Calculations on tetragonal YTaAl (P4/nmm) with r2SCAN yield a volume per atom of 23 Å^3/atom. With PBEsol, we obtain for HgZnCd2Te4 (Pmm2) a volume per atom of 33 Å^3/atom. With PET-OMAD-S (machine-learned potential), we obtain for monoclinic Rb2AuLiSe2 (C2/m) a volume per atom of 34 Å^3/atom. With HSE06, we obtain for tetragonal FeRh2Pb (I4/mmm) a volume per atom of 16 Å^3/atom. Calculations on Na2LaBiS4 (P2/m) with LDA yield a volume per atom of 23 Å^3/atom. With HSE06, we obtain for rhombohedral Sr2MgN6C6O6 (R-3) a volume per atom of 11 Å^3/atom. Calculations on Mg3Zn2Te5 (I-4m2) (+2.25% uniaxial strain along [001]) with PBEsol yield a volume per atom of 31 Å^3/atom. With r²SCAN+rVV10, we obtain for Ti2Pt2Ni2InAl (P-4m2) (+0.5% uniaxial strain along [001]) a volume per atom of 15 Å^3/atom. With r2SCAN, we obtain for hexagonal Gd2Ni2GeSi (P-6m2) a volume per atom of 19 Å^3/atom. With AM05, we obtain for tetragonal NbNi2Zn3 (P4/mmm) a volume per atom of 13 Å^3/atom. Calculations on cubic Zr4CO3 (Pm-3m) with MACE-MPA-0 (machine-learned potential) yield a volume per atom of 12 Å^3/atom. With PBEsol, we obtain for TiCu2Ge (P4/mmm) a volume per atom of 13 Å^3/atom. Calculations on WGe2 (I4/mmm) (+0.5% uniaxial strain along [110]) with PET-MAD-S 1.6 (machine-learned potential) yield a volume per atom of 15 Å^3/atom. With HSE06+D3(BJ), we obtain for monoclinic NbSn3Se8 (P2/m) a volume per atom of 24 Å^3/atom. Measurements on Zn4La (Cmcm) find a volume of 20.01 Å³/atom (296 K, diffraction). With vdW-DF-C09, we obtain for tetragonal Zn4La (I4/mmm) a volume per atom of 18 Å^3/atom. Calculations on tetragonal Au2PdZn (P4/mmm) with r2SCAN yield a volume per atom of 16 Å^3/atom.